[PET-OMat-S+D3(BJ) (machine-learned potential)] cadmium diphosphide (CdP2) in I4122, no. 98: volume = 22.0 Å³/atom; vs experiment: CdP2 (Pna21): volume = 23.07 Å³/atom (diffraction)
[PET-OMat-S (machine-learned potential)] Fe2SeTe in P-6m2, no. 187: lowest optical phonon at the zone centre (negative if imaginary) = 83.34 cm⁻¹
[optB88-vdW] Ti2CTeSe in Cmcm: theoretical band gap = 0.00 eV
[DFT-PBEsol] molybdenum mononitride (MoN) in P63/mmc, no. 194: density of states within about 0.4 eV of the Fermi level = 0.423 states/eV per atom
[LAK] Mg2AsI in R3m, no. 160, (11-20) slab, 4.4 Å film: electron affinity = 3.12 eV
[DFT-PBE] Zn2Cd3S3Se2 in Cm, no. 8: hole mass (harmonic mean over directions) = 0.267 m_e, energy of mixing from Cd5S3Se2 and Zn5S3Se2 in the Cm structure = 9.762 meV/atom
[DFT-PBE] half-Heusler HfNiSn in F-43m, (110) surface, 4.3 Å film: theoretical band gap = 0.28 eV; vs experiment: HfNiSn (F-43m): band gap = 0.49 eV (roughly, above 200 K, from the activation of conduction, on a single crystal)
[MACE-MPA-0 (machine-learned potential)] Ge3Si3N8 in C2, Ga substituting for Ge (site 1 of 2), 1 in 6: substitution energy = 0.00 eV
[DFT (r2SCAN)] potassium hexafluoroarsenate (KAsF6) in R-3, no. 148, (11-20) slab, 7.4 Å film: theoretical band gap = 6.50 eV
[DFT-PBEsol] HfO2 in Pbca, (001) surface, 15.2 Å film: surface energy = 1.73 J/m2
[DFT-PBE] La3Rh3Sn2Sb in Amm2, no. 38: density of states within about 0.4 eV of the Fermi level = 0.505 states/eV per atom, energy of mixing from LaRhSn and LaRhSb in the P-62m structure = -14.62 meV/atom
[DFT-PBEsol] BiSbSeTe2, Cd atom occupying a Bi lattice site in a sheet, 1 in 4 (remark: doubtful): net spin moment of the cell = 0.094 μB, largest spin moment on one atom = 0.018 μB
[DFT (r2SCAN)] InC in Fm-3m, no. 225, neutral missing C atom, 32-atom cell: density of states within about 0.4 eV of the Fermi level = 0.486 states/eV per atom
[WC] MoWSe4, nanosheet: theoretical band gap = 1.56 eV
[DFT-PBE] TiNi2AuZn2 in P4mm, (110) surface, 4.2 Å film: surface energy = 1.27 J/m2
[hybrid DFT (HSE06)] Cd2ZnTe3 in P3m1, (11-20) surface, 6.7 Å film: ionization energy = 5.73 eV
[DFT-PBE] Ga5As3Sb2 in C2, no. 5, (100) slab, 4.7 Å film: work function = 4.10 eV
[DFT (LDA)] CaF2-type nickel disilicide, Ge atom occupying a Si lattice site, 1 in 16: density of states within about 0.4 eV of the Fermi level = 0.287 states/eV per atom
[DFT-PBEsol] SnSi2 in Imm2, no. 44, (010) slab, 6.1 Å film, hydrogen-capped: ionization energy = 4.78 eV
[MACE-MPA-0 (machine-learned potential)] rhenium ditelluride (ReTe2) in Pa-3, no. 205, (001) slab, 9.8 Å film: surface energy = 0.63 J/m2
[HSE06@PBE] B1 sodium bromide, (001) slab, 11.8 Å film: theoretical smallest direct gap = 5.389 eV; vs experiment: bulk NaBr (NaCl structure, Fm-3m): band gap = 7.5 eV (approximate value)
[revPBE] boron phosphide (BP), film, in (110) orientation,, about 8 Å thick: theoretical band gap = 0.59 eV
[DFT (r2SCAN)] SiC in C2/m, (100) surface, 5.0 Å film: work function = 4.51 eV; vs experiment: SiC (4H, P63mc): work function = 4.5 eV
[DFT-PBEsol] rutile CrO2 in P42/mnm: volume = 9.3 Å³/atom; vs experiment: volume = 9.50 Å³/atom (diffraction)